crystal & space group & system & theory & remark & result & experimental value \\
\hline
SrAu₂SiSe₄ & I222, #23 & - & r2SCAN+rVV10 & - & net moment 0.0 μB per atom & - \\
Fe₁₃Ge₂ & P-1, #2 & - & r2SCAN & - & volume 12 Å³ per atom & - \\
Zn₂ScSbO₆ & R3, #146 & (11-20) surface & r2SCAN & - & surface energy 1.5 J/m² & - \\
SrRh₅As₂ & Immm, #71 & - & r2SCAN & - & shear modulus 64 GPa; Young's modulus 170 GPa & - \\
BaCeO₃ & Pm-3m, #221 & (110) surface & r2SCAN & - & ionization potential 5.1 eV & - \\
perovskite LaRhO₃ & - & non-spin-polarized & r2SCAN & - & bulk modulus 191 GPa & - \\
ordered Mg₀.₂₅Zn₀.₇₅S & P-43m, #215 & - & r2SCAN & - & density 3.57 g/cm³; energy above competing phases 18 meV/atom; cohesive energy 3.37 eV/atom & - \\
CuAu-ordered InGaSb2 & P-4m2 & - & HSEsol & - & electronic permittivity 14.33; lowest optical vibration at Γ 49 cm⁻¹; highest vibration at Γ, with the longitudinal shift 222 cm⁻¹ & Ga0.5In0.5Sb (alloy, F-43m): electronic permittivity = 14.9 (polycrystal, 300 K, infrared reflectivity) \\
Y₂Zr₂N₃ & R-3m, #166 & (0001) surface & r2SCAN & - & surface energy 1.7 J/m² & - \\
WC-type NbN & P-6m2, #187 & - & r2SCAN & - & shear modulus 225 GPa; Young's modulus 551 GPa & NbN (hexagonal epsilon-NbN, P63/mmc): shear modulus = 200.5 GPa (ceramic, 300 K, ultrasonic interferometry); NbN (hexagonal): Young's modulus = 480 GPa \\
ordered HgGeAs₀.₅P₁.₅ & C2, #5 & - & BSE on r2SCAN & - & linear dichroism of the P K edge 0.13 Mb; depth of the P K edge's first peak under the conduction band by the Bethe-Salpeter equation -1.2 eV & - \\
FeSb₄ & C2/m, #12 & - & r2SCAN & - & calculated band gap 0.0 eV & - \\
Nb3C2 & C2/m & - & r2SCAN+rVV10 & - & plasma frequency along a 4.06 eV; plasma frequency along b 3.36 eV; plasma frequency along c 3.66 eV; highest plasma frequency of any direction 4.12 eV & - \\
orthorhombic perovskite TbGaO₃ & - & - & HSE06 & 4f levels left out & calculated band gap 5.8 eV & - \\
CaZn₇O₈ & P3m1, #156 & - & HSE06 & - & volume 13 Å³ per atom & - \\
Sr3Ga2O6 & R-3 & - & r2SCANh & - & volume 16 Å³ per atom & - \\
CrPTe₃ & C2/m, #12 & - & r2SCAN+rVV10 & the magnetic order is undecided & largest atomic moment 3.12 μB; magnetisation 0.00 T; lead of parallel spins over the best other order 0.0 meV per magnetic atom & - \\
NaAlTe₂ & I4/mcm, #140 & - & ensemble Monte Carlo (on r2SCAN's valleys corrected by HSE06) & with the atoms held under strain & fall of the electrons' velocity between the field of its maximum and twice that field 23 %; maximum drift velocity of electrons 0.97 10⁷ cm/s; field at which electrons reach 90% of their maximum velocity 59 kV/cm; electron mobility along the field by Monte Carlo 150 cm²/(V s); field at the electrons' peak velocity 78 kV/cm; mean energy of electrons at 100 kV/cm 0.364 eV & - \\
Mg8ZnN6 & P63/mcm & - & strained cells' stresses (r2SCAN) & - & longitudinal modulus, as AMSET was given it 226 GPa & - \\
LiCuIn₂Te₄ & I-4, #82 & - & AMSET without the carriers' screening of phonons (r2SCAN's bands fitted to HSE06's, with spin-orbit coupling) & - & share of polar phonons in the pure crystal's scattering of holes at 900 K 94 %; ratio of the best axis's peak power factor with holes at 900 K by AMSET to the worst axis's at that doping 1.0; peak power factor with holes at 900 K by AMSET along the best axis 19.1 μW/(cm K²); conductivity with 10¹⁹ holes per cm³ at 900 K by AMSET 32 S/cm; mobility with 10¹⁹ holes per cm³ at 900 K by AMSET 20 cm²/(V s) & - \\
MgVO₃ & Cmcm, #63 & - & r2SCAN+U & the magnetic order is undecided & largest atomic moment 0.72 μB; magnetisation 0.00 T; lead of parallel spins over the best other order 0.0 meV per magnetic atom & - \\
La₂ZnO₂ & I4/mmm, #139 & - & r2SCAN & - & net moment 0.0 μB per atom & - \\
Cu₂SiSe₃ & Cc, #9 & - & strained cells' levels (r2SCAN, without spin-orbit coupling) & - & electrons' deformation potential 6.8 eV & - \\
Sc₇P₃ & P6₃mc, #186 & - & r2SCAN+rVV10, from the optical spectrum & - & plasma energy of the free electrons 1.18 eV & - \\
Pt3AuBi8 & R-3 & (10-11) surface & r2SCAN & - & work function 4.2 eV & - \\
Zr₄Ir₂N & Fd-3m, #227 & - & r2SCAN & - & root-mean-square Fermi velocity 2.09 10⁵ m/s; plasma frequency along a 2.15 eV; plasma frequency along b 2.15 eV; plasma frequency along c 2.15 eV & - \\
AgCuInGaTe₄ & I-4, #82 & - & HSE06 with spin-orbit coupling & - & density-of-states mass of the n side's electrons 0.17 mₑ; calculated excess of its least direct gap over that gap 0.00 eV & - \\
YMoN₂ & P-1, #2 & - & r2SCAN & - & volume 12 Å³ per atom & - \\
PbSnTe₂ & R-3m, #166 & temperature: 600, doping: 19 & r2SCAN with spin-orbit coupling & - & conductivity mass with 10¹⁹ electrons per cm³ at 600 K 0.10 mₑ; peak power factor with electrons at 600 K for 10 fs 46.3 μW/(cm K²); peak power factor with electrons at 600 K for 10 fs along the best axis 47.4 μW/(cm K²); conductivity mass with 10¹⁹ holes per cm³ at 600 K 0.10 mₑ; peak power factor with holes at 600 K for 10 fs 115.9 μW/(cm K²); peak power factor with holes at 600 K for 10 fs along the best axis 118.7 μW/(cm K²) & - \\
Mn₃CoSi & P2₁3, #198 & (110) surface & r2SCAN & - & surface energy 2.0 J/m² & - \\
cubic Laves phase LaAl₂ & Fd-3m, #227 & - & first-order quasi-harmonic phonons in HSE06 (with r2SCAN's k-mesh correction) & - & volume at 300 K with vibrations by HSE06 22.81 Å³ per atom; share of the positive part of the expansion at 300 K that modes with a negative Grüneisen parameter cancel, by HSE06 0.00 % & - \\
MoIr₃ & P6₃/mmc, #194 & - & r2SCAN & - & energy of formation -0.4 eV per atom & - \\